Pt2YZn [P4/mmm, tetragonal] by N12 (remark: without LO-TO splitting) → highest Γ-point phonon frequency 210 cm⁻¹
GeO7SiSnTi [P1, triclinic] by MACE-MPA-0 (machine-learned potential) (remark: without LO-TO splitting) → highest Γ-point phonon frequency 874 cm⁻¹
TiZnZr4 [P4/mmm, tetragonal] by MACE-MPA-0 (machine-learned potential) (remark: doubtful: it relaxed to a cell whose proportions differ from the given one's by over 8%; without LO-TO splitting) → highest Γ-point phonon frequency 176 cm⁻¹
Ba3As2P4N8O6 [P-1], +2.4% uniaxial strain along [001], other dimensions held by r2SCAN (remark: without LO-TO splitting) → highest Γ-point phonon frequency 1178 cm⁻¹
Cd3ZnSe3Te [Cm], -0.75% uniaxial strain along [100] by HSE06 (remark: without LO-TO splitting) → highest Γ-point phonon frequency 194 cm⁻¹
AsCaClMg [R-3m, rhombohedral] by MACE-MPA-0+D3(BJ) (machine-learned potential) (remark: without LO-TO splitting) → highest Γ-point phonon frequency 293 cm⁻¹
Ag2PdY3 [P4/mmm, tetragonal], at 1.5 GPa by PET-MAD-S 1.6 (machine-learned potential) (remark: without LO-TO splitting) → highest Γ-point phonon frequency 163 cm⁻¹
ordered CdS0.75Te0.125Se0.125 [Pm, monoclinic], on the lattice of Hg8S6TeSe by PBEsol (remark: without LO-TO splitting) → highest Γ-point phonon frequency 277 cm⁻¹
rock-salt scandium monosulfide, +2.4% uniaxial strain along [110] by r2SCAN (remark: without LO-TO splitting) → highest Γ-point phonon frequency 320 cm⁻¹
CuIn4SSb4 [R3m, rhombohedral] by r2SCAN (remark: without LO-TO splitting) → highest Γ-point phonon frequency 307 cm⁻¹
PoSe4Te [P2/m, monoclinic], +5.4% shear strain between [100] and [010] by r2SCAN+D3(BJ) (remark: without LO-TO splitting) → highest Γ-point phonon frequency 214 cm⁻¹
CTiZr [P3m1, trigonal] by r2SCAN (remark: without LO-TO splitting) → highest Γ-point phonon frequency 575 cm⁻¹
InS (indium monosulfide) [R-3m, rhombohedral] by rVV10 (remark: without LO-TO splitting) → highest Γ-point phonon frequency 276 cm⁻¹ [experiment: InS (Pnnm): highest zone-centre phonon 317.6 cm⁻¹ (single crystal, 300 K, Raman scattering)]
YbNi2Si2 [I4/mmm] by r2SCAN (remark: without LO-TO splitting) → highest Γ-point phonon frequency 378 cm⁻¹
GaIr2Ta [P4/mmm, tetragonal] by PET-OMat-S (machine-learned potential) (remark: without LO-TO splitting) → highest Γ-point phonon frequency 227 cm⁻¹
BBa3N3 [P4/mmm, tetragonal] by PBEsol (remark: without LO-TO splitting) → highest Γ-point phonon frequency 1641 cm⁻¹
Sr2GeO4 (strontium orthogermanate) [P2_1/m, monoclinic] by r2SCAN (remark: without LO-TO splitting) → highest Γ-point phonon frequency 748 cm⁻¹
ordered Ga0.4Al0.6As0.4Sb0.6 [R3m, rhombohedral], at 1.5 GPa by r2SCAN (remark: without LO-TO splitting) → highest Γ-point phonon frequency 352 cm⁻¹
AlCuRh2 [I4/mmm, tetragonal], on the lattice of Pt2CuAl by PET-OMat-S (machine-learned potential) (remark: without LO-TO splitting) → highest Γ-point phonon frequency 253 cm⁻¹
RuZr5 [Cmmm, orthorhombic], on the lattice of Nb5Ru by r2SCAN (remark: without LO-TO splitting) → highest Γ-point phonon frequency 263 cm⁻¹
Al2BGaP4 [Pm, monoclinic] by r2SCAN (remark: without LO-TO splitting) → highest Γ-point phonon frequency 652 cm⁻¹
Cl6Cu2Te [R-3, rhombohedral] by PET-MAD-S 1.6+D3(BJ) (machine-learned potential) (remark: without LO-TO splitting) → highest Γ-point phonon frequency 275 cm⁻¹
HfV3Ru4 [P4/mmm] by MACE-MPA-0 (machine-learned potential) (remark: without LO-TO splitting) → highest Γ-point phonon frequency 247 cm⁻¹
AgInMgSi [Cm, monoclinic] by MACE-MPA-0 (machine-learned potential) (remark: without LO-TO splitting) → highest Γ-point phonon frequency 202 cm⁻¹